Computed values

crystal; symmetry; system; theory; result; measured
orthorhombic Mo₃Lu₂O₁₂; -; -; r2SCAN meta-GGA; net moment 0.00 μB per atom; -
AlSb; -; -; r2SCAN+rVV10; volume 29.2 Å³ per atom; volume 28.86 Å³/atom (diffraction)
AlInN₂; Pna2₁, No. 33; (100) facet; r2SCAN meta-GGA; semilocal electron affinity 3.80 eV; -
Zn₂CdMgS₄; I4̄2m, No. 121; neutral missing cadmium atom; r2SCAN+rVV10; change of the net moment by a vacancy 0.00 μB; -
Ni₂₅Si₉; P3̄, No. 147; (21̄1̄1) facet, no spin; r2SCAN meta-GGA; surface energy 2.23 J/m²; -
Cu₇AgGe₈O₈N₈; Cm, No. 8; -; r2SCAN meta-GGA; electronic permittivity by r2SCAN 5.08; -
CsCl-type InRh; Pm3̄m, No. 221; (210) facet; r2SCAN meta-GGA; surface energy 1.44 J/m²; -
stannite-type CdCu₂SiTe₄; -; -; the study of doping limits (r2SCAN, against HSE06's band edges); "n-type doping limit below the conduction-band bottom 0.70 eV; p-type doping limit above the valence-band top -0.05 eV; higher doping limit 0.70 eV"; -